First-principles data

B6P (space group R-3m, #166), +2.4% biaxial strain in the (0001) plane, other dimensions held | WC (remark: doubtful) | hole mass (harmonic mean over directions): 0.700 m_e
ZnO, +1.5% biaxial strain in the (0001) plane | PW91 | hole mass (harmonic mean over directions): 0.446 m_e [expt.: unstrained ZnO (wurtzite, P63mc): hole mass 0.59 m_e (single value)]
ordered AlAs0.25P0.75 (space group P-43m, #215) | GGA-PBEsol | hole mass (harmonic mean over directions): 0.321 m_e | shear modulus (Hill average): 44.12 GPa | Young's modulus (Hill average): 112.5 GPa | highest zone-centre vibration of the computed cell: 423.2 cm⁻¹ | energy of mixing from AlP and AlAs in the F-43m structure: 5.259 meV/atom | Poisson's ratio (Hill average): 0.275
GeSiO4 (space group I-4) | LAK (remark: doubtful) | hole mass (harmonic mean over directions): 4.893 m_e
AlN, -3% uniaxial strain along [1-100] | GGA-PBEsol | hole mass (harmonic mean over directions): 0.923 m_e | energy relative to the unstrained cell: 9.434 meV/atom | uniaxial stress, positive in tension: -9.399 GPa
3C-SiC (space group F-43m), +0.8% uniaxial strain along [110] | LDA | hole mass (harmonic mean over directions): 0.500 m_e | energy relative to the unstrained cell: 0.914 meV/atom | uniaxial stress, positive in tension: 3.677 GPa [expt.: unstrained SiC (3C, F-43m): hole mass 0.45 m_e]
GaAlO3 (space group R3m, #160), -1% biaxial strain in the (0001) plane | LDA (remark: doubtful: it relaxed to a cell whose proportions differ from the given one's by over 8%) | hole mass (harmonic mean over directions): 0.779 m_e | energy relative to the unstrained cell: 3.255 meV/atom | mean in-plane stress, positive in tension: -4.720 GPa
K3OI (space group Pm-3m) | r²SCAN | hole mass (harmonic mean over directions): 1.421 m_e
cubic CsCdBr3 | PBE+D3(BJ)+SOC | hole mass (harmonic mean over directions): 0.690 m_e
CaZn2As2 (space group P-3m1, #164), at 2 GPa | GGA-PBEsol | hole mass (harmonic mean over directions): 0.149 m_e
cubic Li2S, -2.4% biaxial strain in the (111) plane | AM05 | hole mass (harmonic mean over directions): 0.708 m_e | energy relative to the unstrained cell: 5.399 meV/atom | mean in-plane stress, positive in tension: -2.487 GPa
CdTe, at 3 GPa | LAK | hole mass (harmonic mean over directions): 0.227 m_e [expt.: CdTe (zincblende, F-43m) at ambient pressure: hole mass 0.66 m_e (77 K)]
Cu2O (space group Pn-3m, #224), -1% biaxial strain in the (001) plane | rev-vdW-DF2 | hole mass (harmonic mean over directions): 0.412 m_e | energy relative to the unstrained cell: 0.401 meV/atom | mean in-plane stress, positive in tension: -0.472 GPa [expt.: unstrained Cu2O (cuprite, Pn-3m): hole mass 0.58 m_e]
rock salt BaS (space group Fm-3m, #225), +2% biaxial strain in the (001) plane, other dimensions held | GGA-PBE | hole mass (harmonic mean over directions): 0.598 m_e | energy relative to the unstrained cell: 8.303 meV/atom | mean in-plane stress, positive in tension: 1.838 GPa
wurtzite BP | r2SCAN+rVV10 | hole mass (harmonic mean over directions): 0.342 m_e
SrMg2N2 (space group P-3m1, #164) | MS2 | hole mass (harmonic mean over directions): 0.507 m_e
BeZnS2 (space group P-4m2, #115), -2.4% uniaxial strain along [001] | GGA-PBE | hole mass (harmonic mean over directions): 0.447 m_e | energy relative to the unstrained cell: 2.661 meV/atom | uniaxial stress, positive in tension: -1.950 GPa
ordered CuI0.75Cl0.25 (space group P-43m, #215) | GFN1-xTB (tight binding) | hole mass (harmonic mean over directions): 1.100 m_e | energy of mixing from CuI and CuCl in the F-43m structure: 17.68 meV/atom
PbTiO3 (space group P4mm, #99), at 12 GPa | LDA | hole mass (harmonic mean over directions): 0.398 m_e
B1 LiCl, at 4 GPa | r²SCAN | hole mass (harmonic mean over directions): 1.202 m_e
B1 CsF, -3% biaxial strain in the (001) plane, other dimensions held | GGA-PBEsol | hole mass (harmonic mean over directions): 1.556 m_e | energy relative to the unstrained cell: 12.39 meV/atom | mean in-plane stress, positive in tension: -2.449 GPa
LaScO3 (space group P-6m2, #187) | GGA-PBEsol | hole mass (harmonic mean over directions): 1.490 m_e
ordered Mg0.5Zn0.5O (space group P3m1, #156) | r²SCAN (remark: doubtful) | hole mass (harmonic mean over directions): 0.858 m_e
Li2CuSb (space group F-43m, #216), +2% uniaxial strain along [111], other dimensions held | GGA-PBEsol | hole mass (harmonic mean over directions): 0.138 m_e | energy relative to the unstrained cell: 2.373 meV/atom | uniaxial stress, positive in tension: 2.610 GPa